Calculations on RbMg₄Sb₃ (P4/mmm, tetragonal) (-0.5% strain applied along the [001] axis) with HSE06 yield a volume of 31.3 Å³ per atom.
Calculations on MoRu4Al3 (P4/mmm) with HSE06 yield a volume of 13.5 Å³ per atom.
Calculations on Nb₅Ir₇ (Pmm2, orthorhombic) (+2.4% isotropic strain within the (001) plane) with PET-OMat-S (machine-learned potential) yield a volume of 16.4 Å³ per atom.
With MACE-MPA-0 (machine-learned potential), we obtain for Yb₂AgAuIn₄ (Amm2, orthorhombic) (-1.5% strain applied along the [010] axis) a volume of 24.3 Å³ per atom.
In experiments on C10H10Cl2HgN6O2 (P-1), the volume is 11.54 Å³/atom (298 K, diffraction). Calculations on C₁₀H₁₀Cl₂HgN₆O₂ (P1̄, triclinic) with HSE06+D3 yield a volume of 11.3 Å³ per atom.
With B3LYP+SOC, we obtain for UNi₅ (F4̄3m, cubic) (+2% isotropic strain within the (001) plane) a volume of 13.3 Å³ per atom.
Experiment gives unstrained FeAl (Pm-3m) a volume of 12.32 Å³/atom (diffraction). Calculations on CsCl-type FeAl (+1.6% isotropic strain within the (111) plane) with rev-vdW-DF2 yield a volume of 12.0 Å³ per atom.
In the lab, unstrained NiTiO3 (R-3) shows a volume of 10.11 Å³/atom (diffraction). Calculations on ilmenite NiTiO3 (R-3) (+2% uniaxial strain along [0001]) with HSE06 yield a volume of 10.2 Å³ per atom.
Calculations on ZrTiSe₂Te₂ (P3̄m1, trigonal) with rev-vdW-DF2 yield a volume of 25.2 Å³ per atom.
With N12, we obtain for NiCuGaAl (F4̄3m, cubic) a volume of 12.2 Å³ per atom.
With rSCAN, we obtain for InGaSe₂ (P4₂/m, tetragonal) a volume of 37.4 Å³ per atom.
With vdW-DF3-opt1, we obtain for BaPbNCl (Pmm2, orthorhombic) (P = 6 GPa) a volume of 23.5 Å³ per atom.
With PBEsol, we obtain for Sc2Sb2Se3Te3 (Pm) (at 4 GPa) a volume of 24.9 Å³ per atom.
Calculations on TaMo₃S₇Te (P3m1, trigonal) with rev-vdW-DF2 yield a volume of 19.0 Å³ per atom.
With CHGNet 0.3.0 (machine-learned potential), we obtain for BaFePtP2 (F222) (-4.5% uniaxial strain along [110]) a volume of 19.9 Å³ per atom.
With r2SCAN+rVV10, we obtain for Cd3PbS2Te2 (R3m) a volume of 31.5 Å³ per atom.